CuPt-ordered InGaP2, Pb substitutional on In, 1/7 substitution; PBEsol; cell parameter a: 4.012 angstrom; lattice constant c: 19.87 angstrom; average nearest-neighbor distance at the 4-coordinate dopant site: 2.642 angstrom; atomic volume change ΔΩ/Ω0: 1.670 %
Ba2CaMoO6 [I4/m], F substitutional on O (6-fold site), 8.33% F-doped; LDA; cell parameter a: 5.852 angstrom; lattice constant c: 8.286 angstrom; mean nearest-neighbor distance dNN of the dopant site: 2.161 angstrom; atomic volume change ΔΩ/Ω0: 0.793 %
ScIn2AlO6 [P-6m2], F substitutional on O (next to 3 Al), 1/18 substitution; r2SCAN; cell parameter a: 3.408 angstrom; lattice constant c: 12.05 angstrom; average nearest-neighbor distance at the 3-coordinate dopant site: 2.109 angstrom; atomic volume change ΔΩ/Ω0: 2.549 %
HfTi3Si4 [Pmmm]; PBEsol; cell parameter a: 3.672 angstrom; lattice constant b: 4.234 angstrom; lattice constant c: 7.635 angstrom; density ρ: 6.077 g cm⁻³; average distance from each atom to its closest neighbor: 2.630 angstrom; mean separation ⟨d⟩ between hafnium and its 12 closest neighbors: 2.792 angstrom
cadmium chloride [R-3m]; r2SCAN+D3(BJ); cell parameter a: 3.842 angstrom; lattice constant c: 17.38 angstrom; density ρ: 4.112 g cm⁻³; average distance from each atom to its closest neighbor: 2.642 angstrom; mean interlayer distance: 5.792 angstrom [lab value: a = 3.85, c = 17.46 Å (CdCl2 type), density = 4.049 g/cm³ (C19)]
MnNi2TiO6 [R3]; PBEsol; cell parameter a: 4.905 angstrom; lattice constant c: 13.51 angstrom
CoIrCl6 [C2]; rev-vdW-DF2; cell parameter a: 5.885 angstrom; lattice constant b: 10.20 angstrom; lattice constant c: 5.895 angstrom; density ρ: 4.587 g cm⁻³; average distance from each atom to its closest neighbor: 2.269 angstrom; angle between the a and c axes of the conventional cell: 108.4 deg
WSSe [P-3m1], Cl substitutional on Se, 1/8 substitution; PBE+D3(BJ); cell parameter a: 3.199 angstrom; lattice constant c: 12.52 angstrom; average nearest-neighbor distance at the 3-coordinate dopant site: 2.518 angstrom; atomic volume change ΔΩ/Ω0: -0.629 %
Cs3Y3N2 [P-62m]; PBE; cell parameter a: 7.059 angstrom; lattice constant c: 7.444 angstrom
TiTaO4 [Cmmm]; PBE; cell parameter a: 6.678 angstrom; lattice constant b: 6.814 angstrom; lattice constant c: 3.022 angstrom; density ρ: 7.072 g cm⁻³; average distance from each atom to its closest neighbor: 2.018 angstrom; mean separation ⟨d⟩ between tantalum and its 6 closest neighbors: 2.025 angstrom
rocksalt aluminum nitride, S substitutional on N, 1/27 substitution; PBE; cell parameter a: 4.127 angstrom; average nearest-neighbor distance at the 6-coordinate dopant site: 2.241 angstrom; atomic volume change ΔΩ/Ω0: 3.759 %
titanium diantimonide [I4/mcm], Mo substitutional on Ti, 1/8 substitution; r2SCAN; cell parameter a: 6.683 angstrom; lattice constant c: 5.802 angstrom; average nearest-neighbor distance at the 10-coordinate dopant site: 2.902 angstrom; atomic volume change ΔΩ/Ω0: -0.511 %
SnSi3Ge4 [Amm2], Sb substitutional on Ge (next to 2 Si and 2 Sn), 25% Sb doping, +2.4% biaxial strain in the (001) plane; PBEsol; cell parameter a: 4.105 angstrom; lattice constant b: 8.238 angstrom; lattice constant c: 11.57 angstrom; average nearest-neighbor distance at the 4-coordinate dopant site: 2.681 angstrom; atomic volume change ΔΩ/Ω0: 3.993 %
ZnCd3O4 [P-43m], Cu substitutional on Zn, 1/4 substitution; PBE; cell parameter a: 4.997 angstrom; average nearest-neighbor distance at the 4-coordinate dopant site: 1.993 angstrom; atomic volume change ΔΩ/Ω0: -0.129 %
TaNbC2 [P-6m2]; PBEsol; cell parameter a: 3.680 angstrom; lattice constant c: 4.389 angstrom; density ρ: 9.612 g cm⁻³; average distance from each atom to its closest neighbor: 2.124 angstrom; minimum nearest-neighbour distance: 2.124 angstrom
stannite copper cadmium germanium selenide; r2SCAN; cell parameter a: 5.774 angstrom; lattice constant c: 11.08 angstrom [lab value: a = 5.748, c = 11.053 Å (tetragonal stannite, diffraction)]
iron(II,III) oxide [I41/amd]; PBE (remark: not the ground state); cell parameter a: 6.022 angstrom; lattice constant c: 8.520 angstrom
bcc niobium; PBE; cell parameter a: 3.307 angstrom; density ρ: 8.534 g cm⁻³; average distance from each atom to its closest neighbor: 2.864 angstrom; minimum nearest-neighbour distance: 2.864 angstrom [lab value: a = 3.294 Å, density = 8.56 g/cm³ (bcc)]
Sc2Sb2S3Te3 [Cm]; PBE+D3(BJ); cell parameter a: 19.26 angstrom; lattice constant b: 3.988 angstrom; lattice constant c: 6.899 angstrom; density ρ: 5.128 g cm⁻³; average distance from each atom to its closest neighbor: 2.688 angstrom; angle between the a and c axes of the conventional cell: 96.89 deg
TiMo3N4 [P63/mmc]; PBEsol; cell parameter a: 5.664 angstrom; lattice constant c: 5.590 angstrom
niobium oxide arsenate [P4/nmm]; r2SCAN; cell parameter a: 6.698 angstrom
SiGe [Pmna], under -3% of biaxial strain in the (001) plane; PBEsol; cell parameter a: 3.813 angstrom; lattice constant b: 7.626 angstrom; lattice constant c: 5.681 angstrom
TaSi2 [I4/mmm]; PBEsol; cell parameter a: 3.259 angstrom; lattice constant c: 8.168 angstrom; density ρ: 9.078 g cm⁻³; average distance from each atom to its closest neighbor: 2.670 angstrom; minimum nearest-neighbour distance: 2.663 angstrom [lab value: TaSi2 (P6222): density = 9.14 g/cm³ (given as specific gravity)]
SrZn2P2 [P-3m1]; PBEsol; cell parameter a: 4.042 angstrom; lattice constant c: 7.008 angstrom [lab value: a = 4.1 Å (powder, Guinier X-ray diffraction)]
W3MoS2Se6 [Pm], Bi substitutional on Se (site 5 of 6), 1/12 substitution; PBE+D3(BJ); cell parameter a: 5.621 angstrom; lattice constant b: 3.249 angstrom; lattice constant c: 12.90 angstrom; average nearest-neighbor distance at the 3-coordinate dopant site: 2.878 angstrom; atomic volume change ΔΩ/Ω0: 1.996 %
B1 hafnium carbide; LDA; cell parameter a: 4.578 angstrom; density ρ: 13.18 g cm⁻³; average distance from each atom to its closest neighbor: 2.289 angstrom; mean separation ⟨d⟩ between carbon and its 6 closest neighbors: 2.289 angstrom [lab value: a = 4.635 Å, density = 12.3 g/cm³ (fcc)]
chalcopyrite silver gallium selenide [I-42d]; r2SCAN; cell parameter a: 6.015 angstrom; lattice constant c: 11.00 angstrom [lab value: a = 5.985, c = 10.9 Å (chalcopyrite, 298 K)]
InAlP2 [P-4m2], Ga substituting for Al, 1 in 8; PBEsol; cell parameter a: 4.005 angstrom; lattice constant c: 5.671 angstrom; average nearest-neighbor distance at the 4-coordinate dopant site: 2.381 angstrom; atomic volume change ΔΩ/Ω0: -0.028 %
mercurous sulfate [P2/c]; r2SCAN+D3(BJ); cell parameter a: 6.336 angstrom; lattice constant b: 4.389 angstrom; lattice constant c: 8.367 angstrom; density ρ: 7.102 g cm⁻³; average distance from each atom to its closest neighbor: 1.688 angstrom; angle between the a and c axes of the conventional cell: 92.41 deg [lab value: a = 6.28, b = 4.427, c = 8.367 Å (X-ray diffraction, on the paper's own axes)]
tetragonal strontium titanate, Ni substitutional on Ti, 1/8 substitution; PBEsol; cell parameter a: 5.471 angstrom; lattice constant c: 7.772 angstrom; average nearest-neighbor distance at the 6-coordinate dopant site: 1.897 angstrom; atomic volume change ΔΩ/Ω0: -1.467 %
Ir2NbVO8 [Pmmm], F substitutional on O (next to 1 Ir and 2 Nb), 1/16 substitution; PBEsol; cell parameter a: 3.081 angstrom; lattice constant b: 6.398 angstrom; lattice constant c: 6.545 angstrom; average nearest-neighbor distance at the 3-coordinate dopant site: 2.132 angstrom; atomic volume change ΔΩ/Ω0: 0.827 %
Ti5TaAl2C4 [P3m1], Zn substitutional on Al (next to 6 Al, 3 Ta and 3 Ti), 12.5% Zn-doped; PBEsol; cell parameter a: 3.066 angstrom; lattice constant c: 18.47 angstrom; average nearest-neighbor distance at the 12-coordinate dopant site: 2.962 angstrom; atomic volume change ΔΩ/Ω0: -0.027 %